DFT results

crystal; space group; system; method; result; experiment
GeSi7; R3m, no. 160; -; HSE06; "computed widest gap near the Fermi level 1.080 eV; computed gap between filled and empty levels 1.080 eV"; -
MgZn5Te6; P3m1, no. 156; -; LDA; "computed widest gap near the Fermi level 1.219 eV; computed gap between filled and empty levels 1.219 eV"; -
2H-tin disulfide; P-3m1, no. 164; Zr(Sn) defect, substituted fraction x = 1/9; vdW-DF2; "computed widest gap near the Fermi level 0.366 eV; computed gap between filled and empty levels 0.366 eV"; undoped SnS2 (berndtite, P-3m1): band gap = 2.1 eV
NbSe2ICl; P-1; -; HSEsol; "computed widest gap near the Fermi level 1.748 eV; computed gap between filled and empty levels 1.748 eV"; -
CdSn3Zn2O6; Pm, no. 6; S(O) defect (site 3 of 6), substituted fraction x = 1/12; RS-DDH; "computed widest gap near the Fermi level 0.994 eV; computed gap between filled and empty levels 0.994 eV"; -
GaAl2N3; I-4m2, no. 119; neutral Ga(N) defect (next to 2 Al and 2 Ga), periodic cell with 54 atoms; HISS; "computed widest gap near the Fermi level 1.829 eV; computed gap between filled and empty levels 0.000 eV; net spin moment of the cell 2 μB; largest spin moment on one atom 0.361 μB"; GaAl2N3 (alloy, P63mc): band gap = 4.87 eV (film, optical transmittance and reflectance)
boron nitride (BN); F-43m, no. 216; Ga(B) defect, substituted fraction x = 1/27; GW (G₀W₀@r2SCAN); "computed widest gap near the Fermi level 5.894 eV; computed gap between filled and empty levels 5.894 eV"; undoped BN (zincblende, F-43m): band gap = 6.4 eV (300 K, indirect)
BaVO3Cl; Pnma, no. 62; F(O) defect (2-fold site), substituted fraction x = 1/24; HSE06; "computed widest gap near the Fermi level 2.738 eV; computed gap between filled and empty levels 2.738 eV; net spin moment of the cell 1 μB; largest spin moment on one atom 0.808 μB"; -